Calculated properties

Calculations on paraelectric LiTaO$_{3}$ with DFT (r2SCAN) yield a hole mass (harmonic mean over directions) of 1.730 m_e.
Calculations on a 2D sheet of InGaS$_{2}$ with hybrid DFT (HSE06) (remark: doubtful) yield an ionization potential of 7.1 eV.
With DFT-PBEsol, we obtain for NbWRe$_{2}$P$_{4}$ (Pmm2, orthorhombic) (2:2 superlattice) a calculated band gap of 0.0 eV.
With DFT-PBE, we obtain for SrPd2Ge2 (I4/mmm) a volume of 20 Å³ per atom.
Calculations on HfZrV2Si2Ge2 (Pmm2) (1 + 1 superlattice) with rVV10 yield a calculated band gap of 0.0 eV.
With HSE06@PBE, we obtain for a 2D sheet of InGaSeTe (parallel bilayer, Se-on-Te stacking) a calculated smallest direct gap of 1.893 eV.
Measurements on Mg (P63/mmc) find a volume of 23.24 Å³/atom (diffraction). With DFT-PBE, we obtain for hcp Mg a volume of 23 Å³ per atom.
With DFT-PBEsol, we obtain for GeSi$_{3}$ (P3m1, trigonal) a volume of 21 Å³ per atom.